DFT results

Measurements on unstrained AuGa2 (CaF2 type, Fm-3m) find a band gap of 0 eV (a metal, no gap). At the WC level, AuGa2 (Fm-3m) (on the lattice of AuAl2) shows a calculated energy gap of 0.00 eV.
Measurements on unstrained Nb2AlC (211 MAX phase, P63/mmc) find a resistivity of 39 μΩ cm (300 K). Measurements on unstrained Nb2AlC (P63/mmc) find a resistivity of 29.4 μΩ cm (ceramic). According to r2SCAN, Nb2AlC MAX phase (P63/mmc) (+3.6% uniaxial strain along [0001]) has a phonon-limited basal-plane resistivity at 300 K of 12.32 micro-ohm cm, a phonon-limited electrical resistivity ρ_c at 300 K of 66.04 micro-ohm cm, a λ_e-ph of 0.344 and a mean free path of electrons at 300 K of 8.369 nm.
At the PBE0 level, Zn3CdTe4 (P-43m) shows a calculated energy gap of 2.71 eV.
At the PBEsol level, B2 CoAl (Pm-3m) shows a λ_e-ph of 0.064 and a mean free path of electrons at 300 K of 63.93 nm.
According to GW (G0W0 from PBE), hexagonal Li3P (P63/mmc) (+0.5% biaxial strain in the (11-20) plane) has a calculated smallest valence-to-conduction band gap at the same k-point of 2.958 eV.
Experimentally, GaAl3N4 (alloy, P63mc) has a band gap of 5.2 eV (film, doped, 295 K, photoluminescence). At the PBEsol level, GaAl3N4 (P-4m2) shows a calculated smallest valence-to-conduction band gap at the same k-point of 3.248 eV.
At the PBEsol level, antiperovskite Ni3InN shows an electron-phonon resistivity at 300 K of 32.1 micro-ohm cm.
At the PBEsol level, Ba (Im-3m) shows an electronic DOS in a window of about ±0.2 eV centered on the Fermi energy of 1.230 states/eV per atom, a Fermi-surface average of v_F of 3.978 10⁵ m/s, an unscreened plasma energy averaged over polarisation directions of 3.043 eV and a ρ × λ (directional average) of 22.56 10⁻¹⁶ Ω m².
According to LDA, TiNiGe (F-43m) (on the lattice of TiNiSn) has a magnetization M of 0.00 μB/atom.
According to LDA, D022 VAl3 (I4/mmm) (at 6 GPa) has a Fermi-surface average of v_F of 2.221 10⁵ m/s.
According to PBE, NiAs-type NiTe (P63/mmc) has a calculated energy gap of 0.00 eV.
At the MACE-MPA-0 (machine-learned potential) level, Ta2NbN3 (P-6) shows a lowest q = 0 optical phonon frequency ν_opt (minus sign if imaginary) of 80.83 cm^-1.